Mg2LaTaO6 [C2/m] / r²SCAN+D3(BJ) / calculated band gap 3.69 eV
Ti5AlC2 [P-6m2, hexagonal] / r2SCAN / calculated band gap 0.00 eV
ordered Ca2NCl0.5I0.5 [P-6m2, hexagonal], -1% strain applied along the [11-20] axis / evGW@r²SCAN / calculated band gap 4.15 eV
TiMo3S6Te2 [P3m1, trigonal], (0001) biaxial strain, ε = +3% / r²SCAN-L / calculated band gap 0.00 eV
scheelite-type CaMoO4 [I41/a] / SG4 / calculated band gap 3.40 eV; vs expt.: band gap 4.76 eV (single crystal, optical absorption edge)
Pb3SnSTe3 [R3m, rhombohedral] / MS2 / calculated band gap 0.40 eV
Ca3MgF8 [Immm], on the lattice of MgCd3F8 / HSE06 / calculated band gap 9.07 eV
CsMg4Bi3 [P4/mmm, tetragonal] / AM05 / calculated band gap 0.67 eV
Sn7Se5Te2 [R-3m, rhombohedral], +4.5% shear, axes [11-20] and [0001] / HISS / calculated band gap 0.00 eV
Th3P4-type trititanium tetranitride / evGW0@r²SCAN / calculated band gap 0.88 eV; vs expt.: Ti3N4 (phase not stated): optical gap 0.93 eV
SrYAgSSe2 [Cmcm, orthorhombic], lattice parameters set to BaYAgSSe2 values / LDA / calculated band gap 1.47 eV
Si7C [P-4m2], -2.4% biaxial strain in the (110) plane / mBEEF / calculated band gap 0.00 eV
MgTlO6I [P312, trigonal], at 4 GPa / PBEsol / calculated band gap 0.48 eV
CsNCO [R3m, rhombohedral] / HSE06 / calculated band gap 5.49 eV
ordered RbKSe0.5S0.5 [Pmn21, orthorhombic] / HSE06 / calculated band gap 3.00 eV
pyrochlore calcium pyrotantalate / HSE06 / calculated band gap 3.77 eV